Q: What does r²SCAN give for TaW2Ge in P4/mmm?
A: The formation energy is -0.05 eV/atom.

Q: What does r2SCAN+rVV10 give for CrPoI in P21/m?
A: The ρ is 6.99 g/cm^3, the energy above the convex hull of competing phases is -31 meV per atom and the cohesive energy is 2.97 eV/atom.

Task: estimate the r²SCAN result for Li2AgSiO4 in Pc.
Answer: ρ 4.02 g/cm^3, energy above the convex hull of competing phases 103 meV per atom and cohesive energy 4.74 eV/atom

Task: estimate the r2SCAN+rVV10 result for Rb2TiNbSe4 in P3m1.
Answer: V/N 24.2 Å3/atom

Q: What does TASK give for VO(PO4) in Cmcm?
A: The theoretical TASK lowest direct band gap minus fundamental band gap is 0.01 eV.

Task: estimate the r2SCAN+rVV10 result for Tm5OsTe4 in C2/m (remark: 4f moments left out).
Answer: net magnetic moment μ 0.00 μ_B/atom

Q: What does r²SCAN give for Mn2AlGe2 in Cmce?
A: The maximum magnetic moment on an individual atom is 2.76 μB, the net magnetization is 0.81 T, the absolute spin polarisation at the Fermi level is 30 % and the energetic preference for ferromagnetism over the lowest-lying alternative ordering is 10 meV per magnetic atom.

Q: What does r²SCAN give for CrTiNb8O7 in P4/mmm?
A: The ρ is 7.16 g/cm^3, the energy above the convex hull of competing phases is 99 meV per atom, the cohesive energy is 6.48 eV/atom and the DOS at the Fermi level is 0.33 per eV per atom.

Task: estimate the r²SCAN result for ZnAl2Se4 in C2/m.
Answer: r2SCAN electronic dielectric constant 7.96

Task: estimate the r²SCAN result for MgHfVN3 in C2/m.
Answer: ρ 7.91 g/cm^3, energy above the convex hull of competing phases 66 meV per atom, cohesive energy 6.02 eV/atom and DOS at the Fermi level 0.07 per eV per atom

Task: estimate the r2SCAN+rVV10 result for rhombohedral Sb2Te3.
Answer: V/N 32.8 Å3/atom
As measured, Sb2Te3 (R-3m) has a volume of 31.97 Å³/atom (302 K, diffraction).

Q: What does r²SCAN give for Co3NiPt4 in P4/mmm?
A: The net magnetic moment μ is 1.09 μ_B/atom.